First-principles data

Experiment gives NaF (Fm-3m) a C44 of 28.22 GPa. Calculations on rock-salt sodium fluoride with revPBE yield a stiffness matrix element C33 of 72.4 GPa, a stiffness matrix element C44 of 25.7 GPa and a stiffness matrix element C66 of 25.7 GPa.
Calculations on α-As2Te3 (C2/m) with r²SCAN0 yield a stiffness matrix element C33 of 30.0 GPa, a stiffness matrix element C44 of 21.7 GPa and a stiffness matrix element C66 of 6.9 GPa.
When Fe2As (P4/nmm) is measured, the volume is 13.10 Å³/atom (diffraction). With optB88-vdW, we obtain for Fe2As (P4/nmm) an average volume per atom of 12.8 Å3/atom.
Calculations on ZrSiS (P4/nmm) with r²SCAN+D3 yield a stiffness matrix element C33 of 221 GPa, a stiffness matrix element C44 of 94.5 GPa and a stiffness matrix element C66 of 137 GPa.
Calculations on TiOCl (Pmmn) with PBE+D3 yield a magnetization M of 0.00 μB/atom.
In the lab, Ca5(PO4)3F (P63/m) shows a volume of 12.50 Å³/atom (diffraction). With AM05, we obtain for fluorapatite (calcium fluoride phosphate) an average volume per atom of 12.5 Å3/atom.
With DFT-PBEsol, we obtain for sulvanite copper niobium selenide an average volume per atom of 21.8 Å3/atom.
Calculations on Nd4InSbS9 (#96) (with r2SCAN cell and atomic positions) with HISS (remark: 4f levels left out) yield a calculated smallest direct band-gap energy Eg,dir of 3.54 eV.
With r²SCAN+D3, we obtain for tetragonal potassium copper fluoride (#140) (remark: without LO-TO splitting) a highest-frequency Γ mode without LO–TO splitting of 501 cm^-1.
As measured, InGaO3 (P63/mmc) has a = 3.31, c = 12.039 Å (database record of J. Inorg. Nucl. Chem. 30). Calculations on InGaO3 II with BLYP yield a unit-cell edge length a of 3.394 Å and a length of lattice vector c of 12.354 Å.
With vdW-DF3-opt2, we obtain for CuSe3Br (#53) a stiffness matrix element C33 of 64.9 GPa, a stiffness matrix element C44 of 15.5 GPa and a stiffness matrix element C66 of 10.9 GPa.
Calculations on infinite-layer LaNiO2 with PBE+D3 yield a shear modulus (isotropic average) of 68.3 GPa, a Young's modulus (isotropic average) of 179 GPa, a polycrystalline Poisson's ratio ν of 0.308, a stiffness matrix element C11 of 305 GPa, a stiffness matrix element C12 of 130 GPa and a stiffness matrix element C13 of 75.2 GPa.
As measured, Ba2MgWO6 (Fm-3m) has a highest zone-centre phonon of 807 cm⁻¹ (300 K, Raman spectroscopy). With r²SCAN+D4, we obtain for cubic double perovskite barium magnesium tungstate (remark: without LO-TO splitting) a highest-frequency Γ mode without LO–TO splitting of 816 cm^-1.
As measured, Cu2MgSiS4 (Pmn21) has a = 7.563, b = 6.448, c = 6.179 Å (293 K, diffraction, on the paper's own axes). With PBE+D3, we obtain for Cu2MgSiS4 (#31) a unit-cell edge length a of 7.499 Å, a b-axis lattice constant of 6.358 Å and a length of lattice vector c of 6.144 Å.
Measurements on Ca2AlNbO6 (P21/c) find a static permittivity of 30 (dielectric resonator). With r²SCAN+rVV10, we obtain for Ca2AlNbO6 (#14) a static dielectric constant ε0 of 22.5.
As measured, YOs2 (P63/mmc) has a = 5.307, c = 8.79 Å (hexagonal Laves C14, MgZn2-type, 300 K, powder XRD). With vdW-DF2, we obtain for C14 YOs2 (P63/mmc) a unit-cell edge length a of 5.431 Å and a length of lattice vector c of 9.107 Å.
Experimentally, MgTi2O5 (Cmcm) has a band gap of 3.6 eV (298 K). Calculations on karrooite (magnesium dititanate) (#63) with DFT-HSE06 yield a calculated smallest direct band-gap energy Eg,dir of 4.59 eV.
In the lab, CdCO3 (R-3c) shows a bulk modulus of 97 GPa. With PBE+D3, Reuss's bound, as under hydrostatic pressure, we obtain for calcite-type cadmium carbonate a bulk elastic modulus of 91 GPa.
Experiment gives Co2SiO4 (Pnma) a shear modulus of 62 GPa (olivine, single crystal, 298 K, isotropic average) and a Poisson's ratio of 0.316 (olivine, single crystal, 298 K, Hill average of single-crystal constants, resonance). Calculations on alpha-cobalt orthosilicate with HSEsol yield a shear modulus (isotropic average) of 69.3 GPa, a Young's modulus (isotropic average) of 182 GPa, a polycrystalline Poisson's ratio ν of 0.310, a stiffness matrix element C11 of 215 GPa, a stiffness matrix element C12 of 108 GPa and a stiffness matrix element C13 of 112 GPa.
With revPBE, we obtain for BaV2O6·H2O (P212121) (remark: it relaxed far from the starting structure) a stiffness matrix element C33 of 15.9 GPa, a stiffness matrix element C44 of 8.1 GPa and a stiffness matrix element C66 of 18.5 GPa.
As measured, KI (Fm-3m) has a = 7.05 Å (298 K). With r²SCANh, we obtain for potassium iodide (KI) (#225) a unit-cell edge length a of 7.093 Å.
When ZnTe (F-43m) is measured, the band gap is 2.26 eV (298 K). With QSGW, we obtain for zinc telluride (ZnTe) (#216) (r2SCAN+rVV10 optimized structure) a calculated VBM–CBM gap of 3.06 eV.
Measurements on Y2S3 (P21/m) find a volume of 23.57 Å³/atom (293 K, diffraction). With LAK, we obtain for delta-yttrium sulfide an average volume per atom of 24.6 Å3/atom.
In experiments on CrF2 (P21/c), the volume is 12.96 Å³/atom (diffraction). With SCAN, we obtain for CrF2 (P21/c) an average volume per atom of 12.9 Å3/atom.
Experiment gives Bi (R-3m) a volume of 34.99 Å³/atom (4 K, diffraction). Calculations on rhombohedral bismuth with LAK yield an average volume per atom of 42.5 Å3/atom.
In experiments on Ti2AlN (P63/mmc), the bulk modulus is 169 GPa (powder, synchrotron X-ray diffraction in a diamond anvil cell to about 50 GPa). With PET-MAD, Reuss's bound at 300 K, on a structure that the potential relaxed and DFT didn't, we obtain for H-phase Ti2AlN a bulk elastic modulus of 138 GPa.
Calculations on Ba2In2Se5 (#61) (r2SCAN+rVV10 optimized structure) with HISS yield a calculated VBM–CBM gap of 2.73 eV.
When Zr (P63/mmc) is measured, a = 3.232, c = 5.147 Å (alpha, close-packed hexagonal). Calculations on α-zirconium with OFR2 yield a unit-cell edge length a of 3.238 Å and a length of lattice vector c of 5.144 Å.
Calculations on cubic sodium tungstate with HSEsol yield an ε∞ of 2.68.
Calculations on manganese(II) bromide (MnBr2) (#164) with vdW-DF2 yield an average volume per atom of 29.2 Å3/atom.
When NaCrSi2O6 (C2/c) is measured, the bulk modulus is 127.5 GPa (single crystal, single-crystal X-ray P-V data to 9.28 GPa). Calculations on NaCrSi2O6 pyroxene with DFT-PBEsol yield a bulk elastic modulus of 123 GPa.
Measurements on Rh2CuSn (Fm-3m) find a = 6.146 Å (Heusler). With HSE06+D3, we obtain for Heusler Rh2CuSn (#225) a unit-cell edge length a of 6.054 Å.